1. IORb₃ (Pm-3m, cubic): DFT-HSE06 theoretical band gap 1.67 eV
2. TaNb2S2Se4 (P3m1): vdW-DF3-opt1 theoretical band gap 0.00 eV
3. BeZn3Te4 (I-42m), -1% biaxial strain in the (001) plane: DFT-HSE06 theoretical band gap 2.73 eV
4. lithium oxide (Fm-3m, cubic), applied [001]–[110] shear of +2.25%: OFR2 (remark: doubtful: the cell isn't fully relaxed) theoretical band gap 5.13 eV [measured: unstrained Li2O (Fm-3m): band gap = 8.0 eV]
5. tetragonal strontium carbide (I4/mmm, tetragonal), (100) biaxial strain, ε = -0.5%: PBE0 theoretical band gap 3.59 eV
6. LiCuInAlTe3S (P1): DFT-HSE06 theoretical band gap 2.14 eV
7. CdTe₂Zn (R3m, rhombohedral), applied [1-100]–[0001] shear of +4.5%: DD-r²SCANH theoretical band gap 1.72 eV
8. Mo3S3SeTe2 (Cm): HISS theoretical band gap 1.25 eV
9. Br₇Ca₂Cl (P1, triclinic): optB88-vdW theoretical band gap 1.47 eV
10. RbBa2AgBr6 (R3): r²SCAN+SOC theoretical band gap 3.70 eV
11. fcc Ir (Fm-3m), -2.25% uniaxial strain along [111]: DFT-HSE06 theoretical band gap 0.00 eV [measured: unstrained Ir (Fm-3m): band gap = 0 eV (a metal, no gap)]
12. AlMgY (P-62m, hexagonal): DFT-HSE06 theoretical band gap 0.00 eV
13. CaCdCu₄O₆ (Pmm2, orthorhombic): HSE12s theoretical band gap 0.00 eV
14. PdCu2 (P-3m1): PBEsol+DMFT theoretical band gap 0.00 eV
15. Al₂AsP (Pmc2₁, orthorhombic), +1% axial strain in the [100] direction: DSH theoretical band gap 2.49 eV
16. Ag₃FH₂ (Immm, orthorhombic), 1.5 GPa: TASK theoretical band gap 0.00 eV
17. Au₃Cu₂Zr₃ (P-62m, hexagonal): DFT-PBEsol theoretical band gap 0.00 eV
18. Al₂Ga₂N₅Sc (R3m, rhombohedral): DFT-HSE06 theoretical band gap 3.62 eV
19. sodium hydrosulfide (Cmcm, orthorhombic): r²SCAN-L theoretical band gap 3.64 eV
20. GaIn (P-6m2, hexagonal): HSE03 theoretical band gap 0.00 eV
21. HfIr₂La (P4/mmm, tetragonal): HISS theoretical band gap 0.00 eV
22. S₄Se₆Ti₂W₃ (P3m1, trigonal): DFT (LDA) theoretical band gap 0.00 eV
23. Au₂GaY₃ (P4/mmm, tetragonal): HSE12s theoretical band gap 0.00 eV
24. CrB-type nickel monoboride, -1.5% axial strain in the [010] direction: HISS theoretical band gap 0.00 eV [measured: unstrained NiB (Cmcm): band gap = 0 eV (metallic, no gap)]